First-principles data

strontium aluminum bromide (SrAlBr₆) in No. 225 by LDA → average DOS within approximately ±0.2 eV of the Fermi level 0.989 states/eV per atom
double perovskite strontium copper tungstate, -0.75% biaxial strain in the (100) plane by CHGNet 0.3.0 (machine-learned potential) → atomic volume 13 Å³ per atom [experimental value: unstrained Sr2CuWO6 (I4/m): volume = 12.32 Å³/atom (diffraction)]
CsCuF6 in R-3, +1.5% biaxial strain in the (10-10) plane, other dimensions held by DD-RSH-CAM → calculated bandgap energy 6.2 eV
titanium niobium tungsten selenide (TiNb₂WSe₈) in No. 25 by r²SCAN+rVV10 (remark: doubtful) → net magnetic moment μ 0.1 μB per atom
lead mercury sulfide (Pb₃Hg₅S₈) in No. 156 by r2SCAN → atomic volume 29 Å³ per atom
Ni₅RuAl₆ intermetallic in No. 65 by vdW-DF3-opt1 → average DOS within approximately ±0.4 eV of the Fermi level 0.465 states/eV per atom
Hg₂TeS in No. 123 by r2SCAN → average DOS within approximately ±0.2 eV of the Fermi level 0.449 states/eV per atom, ⟨v_F⟩ 6.499 10⁵ m/s
magnesium cadmium selenide (MgCdSe₂) in No. 123 by HSE06 → elastic stiffness coefficient c33 120.6 GPa, elastic stiffness coefficient c44 36.66 GPa, Poisson's ratio (Hill) 0.265, v_L (polycrystal) 4.605 km/s, transverse elastic wave velocity in the polycrystal 2.603 km/s, Θ_D (elastic) 308.2 K
Ba2UCuO6 in I4/mmm by r²SCAN+SOC → calculated bandgap energy 1.0 eV
Ba3Sr2CaO6 in C2 by PBEsol → calculated lowest direct bandgap 2.424 eV
SbOBr (antimony oxybromide) in No. 129 by r²SCAN+D3(BJ) → atomic volume 20 Å³ per atom
cadmium zinc sulfide (CdZnS₂) in No. 156 by HSE06@PBE → calculated lowest direct bandgap 2.313 eV
Ti₄NiAg intermetallic in No. 123 by r2SCAN → atomic volume 16 Å³ per atom
calcium cadmium oxide (CaCd₂O₃) in No. 65 by BEEF-vdW (remark: doubtful: it includes the strain energy of another functional's geometry) → enthalpy of formation -1.4 eV/atom
Y3Pt in Cmcm, at 6 GPa by r2SCAN → atomic volume 25 Å³ per atom
Fe7Pt2Pd5 in P4/mmm by TASK → calculated bandgap energy 0.0 eV
scandium indium sulfide (ScInS₂) in No. 160 by TPSSh → calculated lowest direct bandgap 2.002 eV
titanium cobalt germanide (TiCo₆Ge₆) in No. 191, -2% uniaxial strain along [11-20] by MACE-MPA-0 (machine-learned potential) → E_strained − E_unstrained 3.986 meV/atom, uniaxial stress (tension positive) -4.885 GPa
manganese sulfide (Mn₅S₆) in No. 163 by OFR2 (remark: not the ground state; doubtful) → atomic volume 15 Å³ per atom
cubic diamond (carbon) by LDA (remark: doubtful: it includes the strain energy of another functional's geometry) → energy per atom referenced to the C2/m structure -181.7 meV/atom
CoPt₃ intermetallic in No. 123 by rSCAN → calculated bandgap energy 0.0 eV
cesium rubidium vanadium nitride (CsRbV₂N₄) in No. 216 by PET-OMat-S (machine-learned potential) → enthalpy of formation -0.8 eV/atom
PbCd₅S₃Se₃ in No. 156 by SevenNet-l3i5 (machine-learned potential) → atomic volume 30 Å³ per atom
CrPt₁₂Zn₃ intermetallic in No. 123, -1% biaxial strain in the (001) plane by LDA (VWN) → net magnetic moment μ 0.1 μB per atom